Computed values

[HSE] monoclinic Li2HfO3 (lithium hafnate) (C2/c): calculated least direct gap = 6.09 eV, calculated band gap with spin-orbit coupling = 5.96 eV
[HSE] monoclinic Pb2Ti3O8 (C2/m): calculated least direct gap = 3.34 eV, density = 6.18 g/cm³, energy above competing phases = 13 meV/atom
[HSE] Ho2O2Se (P-3m1) (remark: 4f levels left out): calculated least direct gap = 3.31 eV, calculated band gap with spin-orbit coupling = 2.98 eV
[HSE] orthorhombic TlCuZrS3 (Cmcm): calculated least direct gap = 1.57 eV, calculated band gap with spin-orbit coupling = 1.54 eV
[HSE] monoclinic Ag2Ga2TeSe3 (C2): calculated least direct gap = 1.36 eV, calculated band gap with spin-orbit coupling = 1.26 eV
[HSE] Ag2ZnSnS4 (I-4): calculated least direct gap = 1.64 eV
[HSE] tetragonal Gd2AsO5 (P4/n): calculated least direct gap = 4.37 eV
[HSE] RbTlSe3 (Cmc21): calculated least direct gap = 1.29 eV, calculated band gap with spin-orbit coupling = 1.25 eV
[HSE] orthorhombic Mg2CdSe3 (Cmc21): calculated least direct gap = 2.98 eV
[r²SCAN] UO3 (Pm-3m): calculated least direct gap = 2.01 eV; vs lab value: UO3 (P21): band gap = 2.17 eV (experimental value quoted from Idriss)
[HSE06+D3] cubic ordered ZnTe0.25S0.75 (P-43m): calculated least direct gap = 2.32 eV, calculated band gap with spin-orbit coupling = 2.17 eV, density = 4.76 g/cm³, energy above competing phases = 51 meV/atom
[HSE] tetragonal CuAlSnS4 (P4122): calculated least direct gap = 1.85 eV, calculated band gap with spin-orbit coupling = 1.77 eV
[HSE] Sr5V3O13 (P63/m): calculated least direct gap = 3.48 eV, calculated band gap with spin-orbit coupling = 3.46 eV
[r2SCANh] orthorhombic SrHf4N6 (Cmcm): calculated least direct gap = 1.46 eV, calculated band gap with spin-orbit coupling = 1.45 eV, density = 10.26 g/cm³, energy above competing phases = -42 meV/atom
[r2SCAN+rVV10] half-Heusler LaPdBi: calculated least direct gap = 0.71 eV, calculated band gap with spin-orbit coupling = 0.16 eV; vs lab value: band gap = 0.05 eV (polycrystal, Arrhenius slope of high-temperature resistivity)
[HSE06+D3] δ-gallium selenide (P63mc): calculated least direct gap = 1.78 eV, calculated band gap with spin-orbit coupling = 1.68 eV, density = 5.22 g/cm³, energy above competing phases = -84 meV/atom; vs lab value: GaSe (P63mc): band gap = 2.3 eV (film, 3 layers, 77 K, scanning tunnelling spectroscopy), band gap = 3.5 eV (film, 1 layer, 77 K, scanning tunnelling spectroscopy); GaSe (hexagonal, P63/mmc): density = 5.03 g/cm³
[HSE] rhombohedral Hg2NiTeO6 (R-3): calculated least direct gap = 1.81 eV
[HSE] tetragonal ThNI (thorium nitride iodide) (P4/nmm): calculated least direct gap = 3.72 eV, calculated band gap with spin-orbit coupling = 3.43 eV
[HSE] beta-LiErO2 (remark: 4f levels left out): calculated least direct gap = 5.80 eV
[HSE] monoclinic CaS3O10 (P21/c): calculated least direct gap = 7.28 eV
[HSE] geikielite (magnesium titanate): calculated least direct gap = 5.39 eV, density = 3.92 g/cm³, energy above competing phases = -9 meV/atom; vs lab value: band gap = 3.7 eV (geikielite), density = 3.895 g/cm³ (geikielite)
[HSE] tetragonal CuGa5Te8 (P-42m): calculated least direct gap = 1.08 eV
[HSE] monoclinic Ba2Y2Zn8O13 (Cm): calculated least direct gap = 3.21 eV
[HSE] cubic Sr3CdO4 (Pm-3m): calculated least direct gap = 2.17 eV, calculated band gap with spin-orbit coupling = 1.89 eV